Computed values

We ran PET-OMAD-S+D3(BJ) (machine-learned potential) on BiSbSeTe2 [P2/m, no. 10] and found that its volume per atom is 29 Å^3/atom. When wurtzite SiGe [P63mc] (at 4 GPa) is calculated with DFT-HSE06 (remark: without LO-TO splitting), the top zone-centre optical mode is 437 cm^-1. In experiments on Si0.5Ge0.5 (diamond-type random alloy, Fd-3m), the highest zone-centre phonon is 490 cm⁻¹ (film, 300 K, Raman scattering).